DFT-r2SCAN predicts that CuAu-ordered Ga2SbAs has an atomic volume of 25.7 Å³ per atom. As measured, Ti2N (I41/amd) has a volume of 12.58 Å³/atom (diffraction). DFT-PBEsol predicts that Ti2N [Fddd] has an atomic volume of 12.3 Å³ per atom. MACE-MPA-0 (machine-learned potential) predicts that HfWO5 [Pm] has an atomic volume of 14.6 Å³ per atom. DFT (LDA) predicts that Cd2SeTe [P3m1] has an atomic volume of 30.6 Å³ per atom. DFT-PBEsol gives Cu3TaSe3S [R3m] an atomic volume of 21.5 Å³ per atom. DFT-PBEsol predicts that CoCu [R-3m] has an atomic volume of 11.0 Å³ per atom. MACE-MPA-0 (machine-learned potential) gives K2Y2SO3 [Pm] an atomic volume of 19.3 Å³ per atom. DFT-PBEsol gives TaNbP2 [Pc] an atomic volume of 15.5 Å³ per atom.